Zn19S18 in P3m1 by HSE06 => calculated band-gap energy 1.9 eV
ZrTi3N4 in Pm-3m by HSE06 => calculated band-gap energy 0.0 eV
ordered In0.5Ga0.5N in P-4m2 by HSE06 => calculated band-gap energy 0.8 eV; vs experiment: In0.5Ga0.5N (alloy, wurtzite, P63mc): band gap = 1.75 eV (film, 295 K, optical absorption)
orthorhombic LaGaO3 in Pnma by HSE06 => calculated band-gap energy 5.5 eV; vs experiment: band gap = 4.4 eV